Calculated properties

ordered W0.25Mo0.75Te2 (Pm)
functional: PBE+D3(BJ)
average volume per atom: 24 Å³ per atom

1T-CrTe2 (P-3m1)
functional: rev-vdW-DF2
average volume per atom: 25 Å³ per atom

ordered Si0.75Ge0.25O2 (P2)
functional: PBEsol
average volume per atom: 8 Å³ per atom

NbSeTe (P63mc)
functional: PBE+D3(BJ)
average volume per atom: 23 Å³ per atom

Mg3ZnO4 (Pm-3m)
functional: r2SCAN
average volume per atom: 9 Å³ per atom

ordered In0.6Ga0.4P0.6As0.4 (R3m)
functional: MACE-MPA-0 (machine-learned potential)
average volume per atom: 26 Å³ per atom

Ge2N2O (Imm2)
functional: PET-MAD-S 1.6 (machine-learned potential)
average volume per atom: 14 Å³ per atom
observed: Ge2N2O (Cmc21): volume = 13.68 Å³/atom (diffraction)

AuPd (R-3m)
functional: PET-OMAD-S (machine-learned potential)
average volume per atom: 16 Å³ per atom

thortveitite-type In2O7Si2
functional: SevenNet-l3i5+D3(BJ) (machine-learned potential)
average volume per atom: 12 Å³ per atom
observed: volume = 11.89 Å³/atom (300 K, diffraction)

wurtzite TeZn (P63mc)
functional: PET-MAD-S 1.6 (machine-learned potential)
average volume per atom: 29 Å³ per atom
observed: volume = 27.59 Å³/atom (diffraction)

cubic GaP
functional: PET-MAD-S 1.6 (machine-learned potential)
average volume per atom: 20 Å³ per atom
observed: volume = 20.24 Å³/atom (diffraction)

O8Sn3Ti (P3m1)
functional: MACE-MPA-0 (machine-learned potential)
average volume per atom: 29 Å³ per atom

ordered Si2.5Sn0.5C2 (P1)
functional: PBE
average volume per atom: 13 Å³ per atom

S6Sn2Zr (C2/m)
functional: rev-vdW-DF2
average volume per atom: 23 Å³ per atom

ordered Hg0.5Zn0.5Se0.5Te0.5 (Cm)
functional: PBE
average volume per atom: 30 Å³ per atom

GaO3Sc (C2/m)
functional: MACE-MPA-0 (machine-learned potential)
average volume per atom: 12 Å³ per atom